formula, symmetry, system, functional, remark, result, measured
BaSrHgAs2, #156, -, DFT-PBEsol, -, GH 18.19 GPa; Hill-averaged Young's modulus 47.69 GPa; elastic constant C11 73.56 GPa; elastic constant C12 37.27 GPa; elastic constant C13 30.76 GPa; elastic constant C33 47.34 GPa, -
Co5Ag2Cu, #156, -, EAM (force field), -, GH 44.31 GPa; Hill-averaged Young's modulus 120.6 GPa; elastic constant C11 210.2 GPa; elastic constant C12 127.5 GPa; elastic constant C13 97.62 GPa; elastic constant C33 237.3 GPa, -
W3ZrS3Se5, #156, -, GFN1-xTB (tight binding), -, GH 28.99 GPa; Hill-averaged Young's modulus 74.04 GPa; elastic constant C11 157.8 GPa; elastic constant C12 42.64 GPa; elastic constant C13 14.52 GPa; elastic constant C33 78.28 GPa, -
Ta3NbC4, Pmmm, -, PET-OMAD-S (machine-learned potential), -, GH 149.3 GPa; Hill-averaged Young's modulus 384.1 GPa; Hill-averaged Poisson ratio 0.286; aggregate compressional wave velocity VP 6.202 km/s; transverse acoustic velocity vT in polycrystalline form 3.397 km/s; Debye temperature from elastic constants 507.5 K, -
FeCoB2, #11, -, SevenNet-l3i5 (machine-learned potential), -, GH 92.83 GPa; Hill-averaged Young's modulus 248.7 GPa; Hill-averaged Poisson ratio 0.340; aggregate compressional wave velocity VP 7.297 km/s; transverse acoustic velocity vT in polycrystalline form 3.595 km/s; Debye temperature from elastic constants 603.8 K, -
NbRuCoAg, #47, -, MACE-MPA-0 (machine-learned potential), doubtful: it relaxed to a cell whose proportions differ from the given one's by over 8%, GH 72.59 GPa; Hill-averaged Young's modulus 193.8 GPa; Hill-averaged Poisson ratio 0.335; aggregate compressional wave velocity VP 5.381 km/s; transverse acoustic velocity vT in polycrystalline form 2.679 km/s; Debye temperature from elastic constants 364.4 K, -
W2Ni3Co3, #38, -, PET-OMat-S (machine-learned potential), -, GH 115.0 GPa; Hill-averaged Young's modulus 300.1 GPa; Hill-averaged Poisson ratio 0.304; aggregate compressional wave velocity VP 5.656 km/s; transverse acoustic velocity vT in polycrystalline form 2.999 km/s; Debye temperature from elastic constants 439.6 K, -
aluminum niobate, #4, -, SevenNet-0 (machine-learned potential), -, GH 40.49 GPa; Hill-averaged Young's modulus 104.9 GPa; Hill-averaged Poisson ratio 0.296; aggregate compressional wave velocity VP 5.726 km/s; transverse acoustic velocity vT in polycrystalline form 3.085 km/s; Debye temperature from elastic constants 448.3 K, -
ordered Sn0.5Si0.5, #4, -, DFT-r2SCAN, -, GH 41.55 GPa; Hill-averaged Young's modulus 99.14 GPa; Hill-averaged Poisson ratio 0.193; empirically estimated Vickers hardness 6.275 GPa; aggregate compressional wave velocity VP 4.658 km/s, -
calcium ruthenium trioxide, #63, -, SevenNet-0 (machine-learned potential), -, GH 54.44 GPa; Hill-averaged Young's modulus 144.9 GPa; Hill-averaged Poisson ratio 0.331; aggregate compressional wave velocity VP 6.288 km/s; transverse acoustic velocity vT in polycrystalline form 3.159 km/s; Debye temperature from elastic constants 467.1 K, "Debye temperature 607 K (polycrystal, calorimetric, low-temperature heat capacity)"
Sr2TiPbO6, #123, -, DFT-PBE, -, GH 75.71 GPa; Hill-averaged Young's modulus 190.9 GPa; elastic constant C11 253.1 GPa; elastic constant C12 76.02 GPa; elastic constant C13 72.18 GPa, -
Au, Fm-3m, -, EAM (force field), -, GH 27.54 GPa; Hill-averaged Young's modulus 78.33 GPa; elastic constant C11 186.6 GPa; elastic constant C12 157.5 GPa; elastic constant C44 42.22 GPa; Hill-averaged Poisson ratio 0.422, "shear modulus 27.6 GPa (fcc, 293 K), Young's modulus 78 GPa (fcc), C11 186 GPa (fcc), C12 162.98 GPa (single crystal, 296.5 K), C44 42 GPa (cubic, single crystal, 296.5 K), Poisson's ratio 0.422 (cast)"
potassium oxide, #225, -, DFT (LDA), -, GH 16.39 GPa; Hill-averaged Young's modulus 43.03 GPa; elastic constant C11 75.22 GPa; elastic constant C12 19.72 GPa; elastic constant C44 11.36 GPa, -
ZrSSe, #156, with the lattice vectors of SnSSe, PBE+D3(BJ), -, GH 23.51 GPa; Hill-averaged Young's modulus 56.13 GPa; elastic constant C11 110.2 GPa; elastic constant C12 19.18 GPa; elastic constant C13 6.13 GPa, -
CdCoO2, #115, -, SevenNet-l3i5 (machine-learned potential), not the ground state, GH 21.05 GPa; Hill-averaged Young's modulus 58.76 GPa; elastic constant C11 133.8 GPa; elastic constant C12 56.07 GPa; elastic constant C13 87.97 GPa; elastic constant C33 117.2 GPa, -
Ti4TaW3C4, Cm, -, PET-MAD-S 1.6 (machine-learned potential), -, GH 98.96 GPa; Hill-averaged Young's modulus 258.9 GPa; Hill-averaged Poisson ratio 0.308; aggregate compressional wave velocity VP 5.808 km/s; transverse acoustic velocity vT in polycrystalline form 3.058 km/s; Debye temperature from elastic constants 436.2 K, -
ScAlO3, R3c, -, MACE-MPA-0 (machine-learned potential), -, GH 102.8 GPa; Hill-averaged Young's modulus 259.0 GPa; elastic constant C11 367.7 GPa; elastic constant C12 159.9 GPa; elastic constant C13 91.54 GPa; elastic constant C33 249.1 GPa, "ScAlO3 (perovskite, Pnma): shear modulus 140 GPa (isotropic aggregate value)"
MgGa2GeN4, I-4, -, DFT-PBEsol, -, GH 93.69 GPa; Hill-averaged Young's modulus 238.2 GPa; elastic constant C11 241.5 GPa; elastic constant C12 139.3 GPa; elastic constant C13 137.2 GPa, -
2H-zinc sulfide, -, -, DFT-PBEsol, -, GH 33.99 GPa; Hill-averaged Young's modulus 89.23 GPa; elastic constant C11 127.0 GPa; elastic constant C12 60.48 GPa; elastic constant C13 47.02 GPa, "shear modulus 33.3 GPa (single crystal), Young's modulus 87.3 GPa (single crystal), C11 131.2 GPa, C12 66.3 GPa, C13 50.9 GPa"
scandium nitride, #225, with the lattice vectors of InN, WC, -, GH 116.3 GPa; Hill-averaged Young's modulus 266.8 GPa; elastic constant C11 227.8 GPa; elastic constant C12 74.87 GPa; elastic constant C44 154.1 GPa; Hill-averaged Poisson ratio 0.147, -
Cu2GaAlO4, #12, -, MACE-MPA-0+D3(BJ) (machine-learned potential), -, GH 63.31 GPa; Hill-averaged Young's modulus 167.8 GPa; Hill-averaged Poisson ratio 0.325; aggregate compressional wave velocity VP 6.590 km/s; transverse acoustic velocity vT in polycrystalline form 3.354 km/s; Debye temperature from elastic constants 509.2 K, -
NbMoN2, #164, -, PET-OMAD-S (machine-learned potential), -, GH 201.0 GPa; Hill-averaged Young's modulus 501.1 GPa; elastic constant C11 513.0 GPa; elastic constant C12 210.0 GPa; elastic constant C13 207.6 GPa; elastic constant C33 719.8 GPa, -
In3Ga2AlAs6, #21, -, DFT-r2SCAN, -, GH 36.08 GPa; Hill-averaged Young's modulus 91.30 GPa; Hill-averaged Poisson ratio 0.265; empirically estimated Vickers hardness 5.448 GPa; aggregate compressional wave velocity VP 4.655 km/s, -
HgZn2S3, #186, -, MACE-MPA-0 (machine-learned potential), -, GH 23.05 GPa; Hill-averaged Young's modulus 61.26 GPa; elastic constant C11 89.44 GPa; elastic constant C12 46.12 GPa; elastic constant C13 37.42 GPa; elastic constant C33 118.0 GPa, -